Computed values

- HgHfO3 (R-3c, No. 167): HSE06 mean electron effective mass 0.38 electron masses
- Er2BiTe (R-3m, No. 166), pressure: 4.5 GPa: PBEsol mean Fermi velocity 0.422 10⁵ m/s, spin polarisation near the Fermi level -96.44 %, largest spin moment on one atom 2.494 μB
- TaSiGe (P4/nmm, No. 129): LDA density of states within about 0.2 eV of the Fermi level 0.410 states/eV per atom
- Al4PAsSb2 (P-4m2, No. 115): HISS+SOC mean electron effective mass 0.24 electron masses
- PbZn3TeSSe2 (Cm, No. 8): PBEsol formation energy -0.48 eV per atom
- Ba4SeTe3 (Pmmm): r2SCAN (remark: doubtful) mean electron effective mass 0.39 electron masses
- Be2MgHgSe4 (I-4, No. 82): WC formation energy -0.75 eV per atom
- K5NCl2 (R-3m, No. 166): PBEsol formation energy -0.75 eV per atom
- CaMg5As4 (P-3m1, No. 164): HSE06 calculated band gap 1.67 eV
- Tl2AlH5 (P4/mmm, No. 123): r2SCAN density 5.825 g/cm³, mean distance to the nearest neighbour 2.004 Å, lattice constant a 5.862 Å, lattice constant c 3.656 Å, mean distance from the Tl site to its 10 nearest neighbours 2.814 Å
- Ca4TeSeF4 (Cmmm, No. 65), (001) plane strained biaxially by +2%: r2SCAN lowest optical phonon at the zone centre (negative if imaginary) 59.54 cm⁻¹
- RbPbIrH6 (P3m1, No. 156): PBEsol bulk modulus 19 GPa
- Nb3Zn (Pm-3n, No. 223): HSE06 bulk modulus 172 GPa
- Sn2ZnN (P63/mmc), on the lattice of Ti2ZnN: PBEsol (remark: without LO-TO splitting) highest zone-center phonon frequency 387 cm⁻¹
- Cs2MoOF5 (I4mm, No. 107): PBEsol largest spin moment on one atom 0.505 μB
- Ga2TaNbO8 (Cm, No. 8): HSE06+BSE binding energy of the lowest direct exciton 1.113 eV, energy of the lowest bright exciton 4.646 eV, refractive index at 589 nm with excitons 2.119
- antiperovskite La3InO: HSE06 density of states within about 0.2 eV of the Fermi level 0.345 states/eV per atom
- KAuO2 (C2/m): PBEsol volume 16.5 Å³ per atom [experimental value: KAuO2 (Pmmm): volume 15.75 Å³/atom (diffraction)]
- Ca2Cu2NAs (P-6m2, No. 187): HISS density of states within about 0.2 eV of the Fermi level 0.019 states/eV per atom
- Mg2Hf2AsP3 (Pm), at 1.5 GPa: optB86b-vdW density of states within about 0.2 eV of the Fermi level 0.173 states/eV per atom
- SnIn4Se7 (P-3m1, No. 164): r2SCAN+rVV10 volume 25.6 Å³ per atom
- NbMo4Pt2Rh (P-4m2): HISS density of states within about 0.2 eV of the Fermi level 0.286 states/eV per atom
- CaLa2Te3 (P-3m1, No. 164): HSE06 density of states within about 0.2 eV of the Fermi level 0.336 states/eV per atom, shear modulus (Hill average) 25.07 GPa, Young's modulus (Hill average) 64.51 GPa, elastic constant C11 81.30 GPa, elastic constant C12 28.87 GPa, elastic constant C13 40.55 GPa
- In3AlAs4 (P3m1, No. 156): AM05 formation energy -0.25 eV per atom